Calculated properties

According to PET-OMat-S+D3(BJ) (machine-learned potential), a neutral Zn self-interstitial (Zn_i) in trigonal ordered Mg0.5Zn0.5Se (P3m1) (36-atom host supercell, chemical potentials taken from the elemental phases) has a ΔE_f of 1.95 eV.
At the r2SCAN+rVV10 level, a neutral Si vacancy defect (Vac_Si) in B20 cobalt monosilicide (cell size N_atoms = 32) (remark: doubtful: the moment doesn't fit the electron count, so bands are partly filled on this k-mesh) shows a net magnetic moment of the simulation cell (spin only) of 5.051 Bohr magnetons and a largest single-site spin moment (m_max) of 0.852 Bohr magnetons.
According to GGA-PBEsol, the (11-20) surface of rhombohedral silver tantalate (R-3c) (film 5.5 angstroms in thickness) has an average nearest-neighbor distance ⟨d_NN⟩ of 1.950 Å, a vertical distance between the film's topmost and bottommost nuclei of 4.818 Å and a minimum distance between any two atoms of 1.829 Å.
According to GGA-PBE, monoclinic ditantalum pentoxide (C2/m) has a theoretical largest eigenvalue gap in the neighborhood of the Fermi level of 3.177 eV and a theoretical HOMO-LUMO energy gap ΔE_HL of 3.177 eV. Measurements on Ta2O5 (phase not stated) find a band gap of 4.0 eV (n-type).
According to r²SCAN, monoclinic YNaSeS (Cm) has a volume of 24.1 Å3/atom.
According to GGA-PBE, the (010) surface of orthorhombic WNb (Cmme) (film 4.6 angstroms in thickness) has a work function Φ of 4.51 eV.
At the WC level, the (110) surface of L10 NiPt (P4/mmm) (5.7 Å film) (remark: doubtful: it includes the strain energy of another functional's geometry) shows a specific surface energy of 2.60 J/m².
According to r²SCAN, Cu5SbAsO10 (P1) has an average distance d_avg from Sb to the 4 nearest atoms of 1.889 Å.
At the GGA-PBEsol level, Al substituting for Ge (Al_Ge) (site 3 of 3) in trigonal ordered Ge0.375Si0.625 (P3m1) (on 1 of 12 sublattice sites) shows a substitution energy of 0.60 eV.
At the GGA-PBEsol level, the (10-10) surface of hcp metallic silver (film 12.4 angstroms in thickness) shows an average nearest-neighbor distance ⟨d_NN⟩ of 2.826 Å, a vertical distance between the film's topmost and bottommost nuclei of 10.55 Å and a minimum distance between any two atoms of 2.798 Å.
At the GGA-PBE level, Bi substituting for Sn (Bi_Sn) in stannite-type SnHgCu2S4 (on 1 of 4 sublattice sites) (remark: doubtful: the moment doesn't fit the electron count, so bands are partly filled on this k-mesh) shows a theoretical HOMO-LUMO energy gap ΔE_HL of 0.000 eV.
According to GGA-PBE, ScInGa2O6 (R3) (remark: doubtful) has an orientationally averaged effective hole mass (harmonic average) of 2.063 m₀.
According to MACE-MPA-0 (machine-learned potential), NbW2Mo3 (C2/m) (remark: without LO-TO splitting) has a maximum zone-center phonon frequency (no LO-TO splitting) of 252 cm-1.
At the PBEsol+D3(BJ) level, the (110) surface of cadmium(II) telluride (film 9.4 angstroms in thickness) shows a theoretical band-gap energy of 1.51 eV. As measured, bulk CdTe (F-43m) has a band gap of 1.4 eV (298 K, direct).
At the GGA-PBE level, cubic NbTaNa2O6 (Fm-3m) shows a volume of 12.6 Å3/atom.
According to HSE, trigonal AlGa5P6 (P3m1) has a theoretical largest eigenvalue gap in the neighborhood of the Fermi level of 2.299 eV and a theoretical HOMO-LUMO energy gap ΔE_HL of 2.299 eV.
At the r²SCAN level, Na3LiH4 (Pm-3m) (remark: doubtful: the cell and its end members may not have kept one structure) shows a ΔH_mix relative to NaH (Fm-3m) and LiH (Fm-3m) of 38.29 meV atom⁻¹.
At the GGA-PBE level, Cl substituting for S (Cl_S) (4-fold site) in monoclinic PbSbS2Br (C2/m) (on 1 of 12 sublattice sites) shows a theoretical largest eigenvalue gap in the neighborhood of the Fermi level of 0.985 eV and a theoretical HOMO-LUMO energy gap ΔE_HL of 0.000 eV.
According to rev-vdW-DF2, cubic ordered Mg0.75Zn0.25Se (P-43m) has a volume of 26.3 Å3/atom.
At the r²SCAN level, rhombohedral HgNa4P2 (R-3m) shows a cell parameter a of 4.978 Å and a unit-cell parameter c of 25.55 Å. In experiments on it, a = 5.008 Å (single crystal, single-crystal X-ray diffraction).
According to GGA-PBEsol, the (100) surface of tetragonal Pb3STe2 (I4/mmm) (film 6.7 angstroms in thickness) has a specific surface energy of 0.44 J/m².
According to PET-OMat-S (machine-learned potential), monoclinic Zr4CN3 (C2/m) has a volume of 12.4 Å3/atom.
At the PET-OMat-S (machine-learned potential) level, monoclinic ordered In0.8Al0.2N (C2/m) shows a lowest zone-center optical phonon frequency (negative if imaginary) of 85.75 cm-1.
At the GGA-PBEsol level, the (10-10) surface of hexagonal ordered Si0.5Ge0.5 (P6_3mc) (10.2 Å thick hydrogen-passivated film) shows an E_surf with the bulk solid and H2 molecules as reference states of 0.239 J/m².
According to GGA-PBEsol, orthorhombic In2Sc3YN6 (Pmmm) has a bulk modulus of 192 GPa.
At the r²SCAN level, tetragonal FeZr2 (I4/mcm) shows a ΔE_f of 0.04 eV/atom.
At the GGA-PBE level, a neutral O vacancy defect (Vac_O) (site 3 of 5) in monoclinic ordered Cd0.2Zn0.8O (Cm) (30-atom host supercell, chemical potentials taken from the elemental phases) shows a ΔE_f of 2.64 eV.
At the rev-vdW-DF2 level, a 2D sheet of rhombohedral germanium(II) selenide (1 monolayer) shows an average nearest-neighbor distance ⟨d_NN⟩ of 2.547 Å, a thickness d from the bottommost to the topmost atom of 1.442 Å and a cell parameter a of 3.637 Å.
At the GGA-PBE level, the (010) surface of orthorhombic Mo3Ta2 (Fmmm) (film 4.6 angstroms in thickness) shows an average nearest-neighbor distance ⟨d_NN⟩ of 2.607 Å, a vertical distance between the film's topmost and bottommost nuclei of 2.348 Å and a minimum distance between any two atoms of 2.484 Å.
According to LDA, monoclinic MoCrTi4N6 (C2/m) (remark: doubtful: it includes the strain energy of another functional's geometry) has a ΔH_mix relative to Ti2CrN3 (Immm) and Ti2MoN3 (Immm) of 7.118 meV atom⁻¹.
According to GGA-PBEsol, triclinic Al2Ga4AsP5 (P1) has a ΔE_f of -0.43 eV/atom.
At the rev-vdW-DF2 level, a sheet of HfPt3Se4Te4 (P3m1) (2 layers) (remark: doubtful) shows an electron affinity of 5.45 eV.